Computed values

- rock salt NaI, at a pressure of 0.5 GPa: PBEsol (remark: without LO-TO splitting) highest optical phonon frequency at Γ 131 cm-1 [expt.: NaI (Fm-3m): highest zone-centre phonon = 115 cm⁻¹ (film, far-infrared transmission)]
- C (Fd-3m), +1.6% uniaxial strain along [001]: GFN1-xTB (tight binding) (remark: without LO-TO splitting) highest optical phonon frequency at Γ 1308 cm-1 [expt.: unstrained C (diamond, Fd-3m): highest zone-centre phonon = 1332 cm⁻¹ (single crystal, T2g, Raman)]
- CdTe, at a pressure of 3 GPa: PBE (remark: without LO-TO splitting) highest optical phonon frequency at Γ 149 cm-1 [expt.: CdTe (F-43m) at ambient pressure: highest zone-centre phonon = 141 cm⁻¹ (Raman scattering)]
- monoclinic ZrO2 (P2_1/c), at a pressure of 6 GPa: PET-OMAD-S (machine-learned potential) (remark: without LO-TO splitting) highest optical phonon frequency at Γ 730 cm-1 [expt.: ZrO2 (monoclinic, P21/c) at ambient pressure: highest zone-centre phonon = 757 cm⁻¹ (highest Raman-active mode, Raman spectroscopy)]
- tetragonal PtRuZrSi2 (I-4m2): r2SCAN (remark: without LO-TO splitting) highest optical phonon frequency at Γ 545 cm-1
- InGaN2 (R3m): PBEsol (remark: without LO-TO splitting) highest optical phonon frequency at Γ 649 cm-1
- rock salt ScN (Fm-3m): PET-OMAD-S (machine-learned potential) (remark: without LO-TO splitting) highest optical phonon frequency at Γ 340 cm-1 [expt.: ScN (Fm-3m): highest zone-centre phonon = 340.7 cm⁻¹ (film, spectroscopic ellipsometry)]
- α-Sn (Fd-3m), +2% uniaxial strain along [111]: PBE (remark: without LO-TO splitting) highest optical phonon frequency at Γ 179 cm-1 [expt.: Sn (diamond cubic (alpha-Sn), Fd-3m): highest zone-centre phonon = 198 cm⁻¹ (film, 300 K, Raman spectroscopy)]
- cubic Rb2TeBr6: PBEsol (remark: without LO-TO splitting) highest optical phonon frequency at Γ 197 cm-1
- hexagonal TiB2, ε_biax = -1% in the (0001) plane: r2SCAN (remark: without LO-TO splitting) highest optical phonon frequency at Γ 934 cm-1
- tetragonal TiSiCN (P4/mmm): LDA (remark: without LO-TO splitting) highest optical phonon frequency at Γ 655 cm-1
- cubic Na3Sb (Fm-3m): PBEsol (remark: without LO-TO splitting) highest optical phonon frequency at Γ 165 cm-1
- cubic ZrC, at a pressure of 8 GPa: PBEsol (remark: without LO-TO splitting) highest optical phonon frequency at Γ 470 cm-1 [expt.: ZrC (Fm-3m) at ambient pressure: zone-centre TO phonon = 13 THz (zone-centre optical mode, TO and LO not distinguished)]
- HgTe (F-43m), at 8 GPa: PBEsol (remark: without LO-TO splitting) highest optical phonon frequency at Γ 148 cm-1 [expt.: HgTe (zinc blende, F-43m): highest zone-centre phonon = 116 cm⁻¹ (film, 1.5 K, resonant Raman scattering)]
- B1 RbBr, at a pressure of 4.5 GPa: PET-OMAD-S (machine-learned potential) (remark: without LO-TO splitting) highest optical phonon frequency at Γ 131 cm-1 [expt.: RbBr (Fm-3m): highest zone-centre phonon = 88 cm⁻¹ (film, far-infrared transmission)]
- MgHgSe2 (R3m): PBEsol (remark: without LO-TO splitting) highest optical phonon frequency at Γ 270 cm-1
- ZrTi2C3 (Immm): PET-OMAD-S (machine-learned potential) (remark: without LO-TO splitting) highest optical phonon frequency at Γ 661 cm-1
- B3 ZnO: PBEsol (remark: without LO-TO splitting) highest optical phonon frequency at Γ 384 cm-1 [expt.: ZnO (P63mc): highest zone-centre phonon = 552 cm⁻¹ (the silent B1 mode, at 10 K, by inelastic neutron scattering, on a single crystal)]
- Heusler ScPd2In (Fm-3m): LDA (remark: without LO-TO splitting) highest optical phonon frequency at Γ 220 cm-1
- orthorhombic ordered Mo0.5W0.5Si2 (Cmmm): PET-OMat-S (machine-learned potential) (remark: without LO-TO splitting) highest optical phonon frequency at Γ 427 cm-1
- hexagonal Cu5Ca (P6/mmm): PET-OMAD-S (machine-learned potential) (remark: without LO-TO splitting) highest optical phonon frequency at Γ 260 cm-1
- trigonal TiNbCN (P3m1): PBEsol (remark: without LO-TO splitting) highest optical phonon frequency at Γ 619 cm-1
- KSnAs (P63mc): rev-vdW-DF2 (remark: without LO-TO splitting) highest optical phonon frequency at Γ 209 cm-1
- TaWMo2 (Cmm2): PET-OMAD-S (machine-learned potential) (remark: without LO-TO splitting) highest optical phonon frequency at Γ 243 cm-1
- cubic AlCuAu (F-43m): LDA (remark: without LO-TO splitting) highest optical phonon frequency at Γ 253 cm-1
- B2 GaRu (Pm-3m): PET-MAD-S 1.6 (machine-learned potential) (remark: without LO-TO splitting) highest optical phonon frequency at Γ 211 cm-1
- tetragonal Nb3W (P4/mmm): PBEsol (remark: without LO-TO splitting) highest optical phonon frequency at Γ 240 cm-1
- B2 W0.5Mo0.5: LDA (remark: without LO-TO splitting) highest optical phonon frequency at Γ 184 cm-1
- rhombohedral Ni3Mg2B (R-3m): PBEsol (remark: without LO-TO splitting) highest optical phonon frequency at Γ 420 cm-1
- rhombohedral ordered Hg0.5Cd0.5Se (R3m): PET-OMAD-S (machine-learned potential) (remark: without LO-TO splitting) highest optical phonon frequency at Γ 180 cm-1
- rock-salt LaP (Fm-3m), at 4 GPa: MACE-MPA-0 (machine-learned potential) (remark: without LO-TO splitting) highest optical phonon frequency at Γ 188 cm-1
- trigonal ordered Ga0.5Al0.5P (P3m1): PBEsol (remark: without LO-TO splitting) highest optical phonon frequency at Γ 436 cm-1